When NaLiBF5 (space group C2/c) is calculated with PBEsol, the formation energy per atom is -2.91 eV atom⁻¹. We ran HSE06 on Sc4HgSb4S (space group R3m, #160) and found that its formation energy per atom is -0.61 eV atom⁻¹. When Ti3Co2Cu (space group P4/mmm) (+3% biaxial strain in the (001) plane) is calculated with LDA, the DOS near EF (about ±0.2 eV) is 1.166 states/eV per atom and the largest atomic spin magnetic moment is 0.000 μB. We ran r²SCAN+SOC on AlRhMo6 (space group Pm-3, #200) and found that its volume per atom is 15.2 Å³/atom. We ran PBEsol on Ga2STe2 (space group Imm2, #44) (at 2 GPa) (remark: without LO-TO splitting) and found that its top zone-centre optical mode is 366 1/cm. When LuAlCl6 (space group C2) is calculated with rVV10, the electron effective mass is 0.80 mₑ. We ran HISS on AlScN2 (space group C2/m, #12) and found that its calculated Eg (direct) is 4.346 eV. When Al3In3N2As4 (space group P3m1, #156) is calculated with MACE-MPA-0 (machine-learned potential) (remark: doubtful: the cell is unstable against strain in DFT), the elastic constant C11 is -8.23 GPa, the elastic constant C12 is 155.1 GPa, the elastic constant C13 is 55.19 GPa, the elastic constant C33 is 152.2 GPa and the elastic constant C44 is 16.76 GPa. When InB5Sb6 (space group P3m1, #156) is calculated with r2SCAN, the calculated band gap Eg is 0.00 eV. When Ba3La4O9 (space group R3) is calculated with r2SCAN, the mean high-frequency relative permittivity is 3.965, the long-wavelength index of refraction (isotropic average) is 1.991 and the optical birefringence (extraordinary minus ordinary) is -0.013. As measured, Cu2InGaTe4 (alloy, I-42d) has a band gap of 1.27 eV (film, optical absorption). When Cu2InGaTe4 (space group I-42m) (+0.5% biaxial strain in the (001) plane) is calculated with r²SCAN0, the calculated band gap Eg is 1.56 eV. We ran PBEsol on SnHfSr2O6 (space group C2/m, #12) and found that its Debye temperature ΘD from the average sound velocity is 472.1 K. When SnCu2BeTe4 (space group I-4, #82) (-2.4% uniaxial strain along [100], other dimensions held) is calculated with PBEsol (remark: without LO-TO splitting), the top zone-centre optical mode is 458 1/cm. When SiGeO4 (space group P1, #1) is calculated with r2SCAN, the highest Gamma-point phonon wavenumber of the calculated cell is 1128 1/cm and the enthalpy of mixing ΔH_mix from the C2 end members GeO2 and SiO2 is 11.27 meV atom⁻¹. We ran mBEEF on Rb2YScS4 (space group P2/m) (remark: doubtful) and found that its electron effective mass is 0.79 mₑ. When Ni2CoBa6Ge3 (space group Cm, #8) is calculated with BEEF-vdW, the magnetization M is 0.07 μB per atom. Measurements on SiAs (C2/m) find a band gap of 1.45 eV (powder, diffuse reflectance). We ran PBEsol+D3(BJ) on SiAs (space group R-3m, #166) and found that its calculated band gap Eg is 0.36 eV. When Fe2CaBa3O9 (space group P-3m1, #164) is calculated with r2SCAN, the magnetization M is 0.00 μB per atom. We ran HSE06+BSE on HfBa6O8 (space group Fm-3m, #225) and found that its refractive index n at 589 nm with electron-hole interaction is 2.061. We ran HSE06 on WC-type ZrS (space group P-6m2) and found that its lowest optical phonon frequency at Γ (imaginary shown as negative) is 320.7 1/cm. When TlCuGeS4 (space group I-4, #82) is calculated with LDA, the formation energy per atom is -0.38 eV atom⁻¹. When GaB2P2Sb (space group P3m1, #156) is calculated with PBEsol, the lowest optical phonon frequency at Γ (imaginary shown as negative) is 83.84 1/cm, the mean phonon thermal conductivity κph at a temperature of 300 K is 61.29 W m⁻¹ K⁻¹, the phonon thermal conductivity perpendicular to the c-axis at 300 K is 66.84 W m⁻¹ K⁻¹, the κL along the c axis at 300 K is 50.20 W m⁻¹ K⁻¹ and the lattice thermal conductivity (κxx + κyy + κzz)/3 at 300 K with one isotope per element is 67.88 W m⁻¹ K⁻¹. In experiments on InLiS2 (orthorhombic wurtzite-type (beta-NaFeO2 type), Pna21), the band gap is 3.57 eV (single crystal, 300 K, optical absorption edge). When chalcopyrite InLiS2 is calculated with PBEsol, the calculated band gap Eg is 2.17 eV. When Ga3Rh2Pd (space group P4/mmm, #123) is calculated with r2SCAN, the formation energy per atom is -0.66 eV atom⁻¹. When AlSiP (space group R3m, #160) is calculated with PBEsol, the compression modulus is 87 GPa. We ran B3LYP on Cd5S4Se (space group R3m, #160) (at 8 GPa) and found that its volume per atom is 24.3 Å³/atom. We ran PBEsol on AgCuZrMg (space group F-43m, #216) (remark: without LO-TO splitting) and found that its top zone-centre optical mode is 256 1/cm. When Zn3MgS3Se (space group Amm2, #38) (-3% biaxial strain in the (001) plane) is calculated with LDA, the E_strain is 10.07 meV atom⁻¹ and the half-trace of the in-plane stress tensor (compression negative) is -2.697 GPa. We ran LDA+SOC on Sn2Si3C4Ge (space group P3m1, #156) (-0.5% uniaxial strain along [11-20]) and found that its calculated band gap Eg is 0.00 eV. Experimentally, Ti (P63/mmc) has a resistivity of 45.35 μΩ cm (α, hexagonal close-packed, single crystal, in the basal plane, 298 K), a resistivity of 48 μΩ cm (hexagonal, single crystal, along c, 298 K) and an electron–phonon coupling constant of 0.38 (empirical, from tunnelling, Tc and specific heat). We ran PBEsol on hexagonal close-packed Ti (remark: doubtful) and found that its ρab (phonon-limited, 300 K) is 56.02 μΩ cm, its ρph(300 K) along c is 52.60 μΩ cm, its dimensionless electron–phonon coupling λel-ph is 0.698 and its electronic mean free path ℓ at 300 K is 2.424 nm. When γ-Ca2SiO4 (space group Pnma) is calculated with evGW0@PBEsol, the calculated Eg (direct) is 6.952 eV. We ran r²SCAN+D3(BJ)-ATM+SOC on RhHgTlI6 (space group P312, #149) and found that its calculated Eg (direct) is 1.081 eV.